{"compound": "Ca2TeSe", "space_group": "P63/mmc", "method": "r2SCAN", "magnetic moment [μ_B/atom]": 0.0}
{"compound": "chalcopyrite LiAlTe2", "method": "r2SCAN with spin-orbit coupling", "split-off energy Δ0 at the VBM in r²SCAN [eV]": 0.831, "spin splitting at the top of the valence band with the r2SCAN meta-GGA [meV]": 6, "r2SCAN Rashba coefficient αR at the valence band maximum [eV Å]": 0.21, "uniaxial share of the spin texture around the valence band maximum, calculated with r2SCAN [%]": 50, "spin splitting at the bottom of the conduction band with the r2SCAN meta-GGA [meV]": 0.000}
{"compound": "Rb2ReI6", "space_group": "I4/m", "method": "r2SCAN+rVV10", "magnetic moment [μ_B/atom]": 0.0}
{"compound": "Rb2HfZr3O9", "space_group": "P21/m", "method": "r2SCAN", "ΔHf [eV atom⁻¹]": -3.3}
{"compound": "BaLuInBr6", "space_group": "P-31c", "method": "PBE", "magnetic moment [μ_B/atom]": 0.0}
{"compound": "ZnGe3As2", "space_group": "I-4m2", "method": "HSE06", "calculated E_gap [eV]": 0.0}
{"compound": "Pu3Rh9Pb2B4", "space_group": "P6/mmm", "method": "PBE", "maximum on-site magnetic moment [μ_B]": 5.36, "magnetisation μ0M [T]": 0.65, "absolute spin polarisation at the Fermi level [%]": 81, "FM stabilisation energy against the most favourable competing order [meV per magnetic atom]": 35}
{"compound": "Na3SbO4", "space_group": "P2/c", "system": "without spin polarization", "method": "PBE", "mean atomic volume [Å³/atom]": 13, "observed": "Na3SbO4 (P2/c): volume 12.21 Å³/atom (diffraction)"}
{"compound": "AlCrO4H2", "space_group": "P-3m1", "method": "r2SCAN", "magnetic moment [μ_B/atom]": 0.0}
{"compound": "BeAl2S4", "space_group": "I-4", "method": "r2SCAN+rVV10", "magnetic moment [μ_B/atom]": 0.0}
{"compound": "Ca2CuZn2P3", "space_group": "P63/mmc", "method": "r2SCAN+rVV10", "mean atomic volume [Å³/atom]": 19, "observed": "volume 19.04 Å³/atom (diffraction)"}
{"compound": "LiNiO2", "space_group": "C2/m", "method": "r2SCAN+U", "ΔHf [eV atom⁻¹]": -1.5, "observed": "LiNiO2 (R-3m): formation enthalpy -593.2 kJ/mol, or -1.537 eV/atom (powder, 298 K, high-temperature oxide melt drop solution calorimetry)"}
{"compound": "Lu2PtSi", "space_group": "Amm2", "method": "r2SCAN", "ΔHf [eV atom⁻¹]": -1.1}
{"compound": "FeTiO3", "space_group": "Cc", "method": "r2SCAN+U+rVV10", "magnetic moment [μ_B/atom]": 0.0}
{"compound": "K2PdBr6", "space_group": "Fm-3m", "method": "HSE06", "calculated smallest valence-to-conduction band separation at the same k-point [eV]": 1.33}
{"compound": "Yb3Pd4Ge4", "space_group": "Immm", "method": "PBE", "ΔHf [eV atom⁻¹]": -0.8}
{"compound": "TlPb2SbTe4", "space_group": "R-3m", "method": "r2SCAN", "magnetic moment [μ_B/atom]": 0.0}
{"compound": "inverse perovskite Sc3AlC", "method": "PBE", "calculated density [g/cm3]": 3.15, "E_coh per atom [eV atom⁻¹]": 5.33, "total density of states (TDOS) at EF [per eV per atom]": 0.12}
{"compound": "CeIrIn5", "space_group": "P4/mmm", "method": "r2SCAN", "ΔHf [eV atom⁻¹]": -0.5}
{"compound": "Rb2MnVF6", "space_group": "P-6m2", "method": "r2SCAN+U", "ΔHf [eV atom⁻¹]": -3.0}
{"compound": "ZrCu4Ag", "space_group": "F-43m", "method": "r2SCAN", "calculated density [g/cm3]": 9.03, "E_compound − E_competing phases [meV/atom]": -23, "E_coh per atom [eV atom⁻¹]": 4.18, "total density of states (TDOS) at EF [per eV per atom]": 0.61}
{"compound": "ordered LiC6I0.5Cl0.5", "space_group": "P3", "method": "r2SCAN+rVV10", "ΔHf [eV atom⁻¹]": -0.4}
{"compound": "LiC2O2", "space_group": "C2/m", "method": "r2SCAN", "mean atomic volume [Å³/atom]": 11}
{"compound": "WOI3", "space_group": "P42/mnm", "method": "r2SCAN+rVV10", "mean atomic volume [Å³/atom]": 29}
{"compound": "Sr8Ni8O23", "space_group": "P63/mmc", "method": "r2SCAN+U", "maximum on-site magnetic moment [μ_B]": 1.69, "magnetisation μ0M [T]": 0.00, "FM stabilisation energy against the most favourable competing order [meV per magnetic atom]": -1}
{"compound": "Cs2NaFeF6", "space_group": "Fm-3m", "method": "r2SCAN+U", "maximum on-site magnetic moment [μ_B]": 4.10, "magnetisation μ0M [T]": 0.00, "FM stabilisation energy against the most favourable competing order [meV per magnetic atom]": -1}
{"compound": "Sc2MgAl", "space_group": "Fm-3m", "method": "PBEsol, harmonic", "softest optical mode frequency at q = 0 in GGA-PBEsol (negative if unstable) [cm^-1]": 212, "GGA-PBEsol frequency of the top Gamma-point phonon excluding the LO shift [cm^-1]": 284, "lowest phonon frequency at cell-doubling q-points (PBEsol, negative if imaginary) [cm^-1]": 87, "PBEsol minimum phonon frequency ω_min (negative if imaginary, otherwise set to 0) [cm^-1]": 0, "maximum phonon frequency (PBEsol) [cm^-1]": 313, "⟨ωph⟩ from PBEsol [cm^-1]": 204}
{"compound": "As4S7", "space_group": "P1", "method": "r2SCAN+D4", "calculated density [g/cm3]": 2.64}
{"compound": "LaRh3Ga2", "space_group": "P6/mmm", "method": "r2SCAN", "calculated density [g/cm3]": 9.29, "E_coh per atom [eV atom⁻¹]": 5.19, "total density of states (TDOS) at EF [per eV per atom]": 0.53}
{"compound": "Sr3CoO5", "space_group": "P63mc", "method": "r2SCAN+U", "calculated density [g/cm3]": 4.84, "E_compound − E_competing phases [meV/atom]": 110}
{"compound": "MnO", "space_group": "P63/mmc", "method": "r2SCAN+U+rVV10", "ΔHf [eV atom⁻¹]": -1.9, "observed": "MnO (Fm-3m): formation enthalpy -2.02 eV/atom (298 K)"}
{"compound": "PSI3", "space_group": "R3m", "method": "HSE06", "calculated E_gap [eV]": 2.3}